First-principles data

* O9Pb3SnTi2 in Pmm2: SevenNet-l3i5 (machine-learned potential) atomic volume 14.7 Å^3/atom
* NbTaN2 in P-3m1, on the lattice of HfTaN2: PBEsol ⟨vF⟩ 3.862 10⁵ m/s
* Mo3NbS7Se in P3m1, (0001) plane strained biaxially by +0.5%: BLYP computed band gap 0.00 eV
* PbAl2SnO6 in Imm2: HSE06@PBE computed direct gap Eg,dir 3.184 eV
* PtCu3 in Pm-3m: r2SCAN ΔHf -0.16 eV per atom; vs experimental value: formation enthalpy = -43.2 kJ/mol
* As2Ga2InSb in P3m1: PET-OMat-S (machine-learned potential) minimum optical phonon frequency ω_min at the Γ point (imaginary modes negative) 40.09 1/cm
* paraelectric LiNbO3, 4 GPa: PBE electron effective mass m* 0.58 m0
* CaMg4Y in P-6m2, (0001) plane strained biaxially by +1.6%: PBE (remark: doubtful: it includes the strain energy of another functional's geometry) strain-induced change in total energy -0.313 meV/atom
* O2SnSr in P4mm: PBE+D3(BJ) ΔHf -2.04 eV per atom
* Ca2O8TeW in I-4, (100) plane strained biaxially by -1%: PBEsol strain-induced change in total energy 0.835 meV/atom, mean in-plane stress (negative in compression) -0.666 GPa
* AlSc3Si in Pm-3m: r2SCAN polycrystalline longitudinal sound velocity 6.949 km/s, polycrystalline transverse sound velocity 4.176 km/s, Debye temperature from elastic constants 473.1 K
* YSc2InN4 in I4/mmm, +4.5% shear strain between [110] and [001]: r²SCAN+rVV10 (remark: doubtful) mh* (harmonic average over directions) 0.422 m0
* Au3SiSn3 in Cm: WC computed band gap 0.00 eV
* NiSbTi in F-43m: PBEsol+SOC density of states within about 0.2 eV of the Fermi energy 1.065 states/eV per atom, ⟨vF⟩ 2.516 10⁵ m/s
* Ge2LaRu2 in I4/mmm, (110) plane strained biaxially by +1%: PBEsol (remark: without LO-TO splitting) highest optical phonon frequency at Γ 286 1/cm
* N2SnZn in P-6m2, +2% [1-100] uniaxial strain, lateral dimensions fixed: PBEsol mean nearest-neighbour (NN) spacing 2.115 Å, smallest first-neighbour distance of zinc 2.115 Å, distance from zinc to the furthest atom in its first coordination sphere 2.243 Å